According to PBE, orthorhombic lead metastannate [Amm2, orthorhombic] (-1% uniaxial strain along [001]) has a calculated smallest direct gap of 2.063 eV. Measurements on unstrained PbSnO3 (Fd-3m) find a band gap of 2.8 eV (powder, UV-vis diffuse reflectance).